Simulation summary

Crystal	Space group	System	Functional	Remark	Result	experimental value
Pd5Sn	C2/m, #12	-3% biaxial strain in the (010) plane	DFT (r2SCAN)	-	D(E) averaged from about 0.2 eV below to about 0.2 eV above EF 0.528 states/eV per atom; energy relative to the unstrained structure 17.24 meV/atom; avg. in-plane stress (+ = tension) -6.576 GPa	-
B3N2As	P3m1	at 4 GPa	DFT (r2SCAN)	-	(V − V0)/V0 -1.636 %	-
KLiTlSb	R3m, #160	-	DFT-PBEsol	doubtful: the gap is so narrow that the bands may be inverted	me* 0.27 m₀	-
Ag9Cu	P4/mmm, #123	-	PET-OMat-S (machine-learned potential)	without LO-TO splitting	maximum zone-center phonon frequency (no LO-TO splitting) 179 cm-1	-
AgCu2Ga	P4/mmm, #123	on the lattice of RhCu2Ga	DFT (LDA)	doubtful: differences from other cells or methods may come from unequal k-meshes, smearings or other settings	wavenumber of the lowest-lying optical phonon at the Brillouin zone centre (negative if imaginary) 114.6 cm-1	-
TlCuSe	P4/nmm, #129	-	r²SCAN+rVV10	-	wavenumber of the lowest-lying optical phonon at the Brillouin zone centre (negative if imaginary) 21.25 cm-1	-
MgSc2Pd3	P4/mmm, #123	+3.6% uniaxial strain along [110], other dimensions held	TPSS	doubtful	D(E) averaged from about 0.2 eV below to about 0.2 eV above EF 0.507 states/eV per atom	-
Pb4AsI5	C2/m	-	PET-OMat-S (machine-learned potential)	without LO-TO splitting	maximum zone-center phonon frequency (no LO-TO splitting) 141 cm-1	-
MoN	P6_3/mmc, #194	-	TPSS	-	average volume per atom 10 Å³/atom	MoN (P63mc): volume = 10.01 Å³/atom (diffraction)
AuLiCuPSe4	I-4, #82	-	MACE-MPA-0 (machine-learned potential)	-	highest Γ-point phonon frequency of the simulation cell 304.2 cm-1	-
TaMoC2	P-6, #174	-	DFT (r2SCAN)	-	e-ph resistivity at 300 K (I ∥ ab) 77.55 uOhm cm; 300 K lattice-scattering resistivity along c 104.4 uOhm cm; e-ph coupling constant 0.913; electronic MFP λe (T = 300 K) 2.638 nm	-
LaAsO3	R3m, #160	-	SevenNet-0+D3(BJ) (machine-learned potential)	-	average volume per atom 20 Å³/atom	-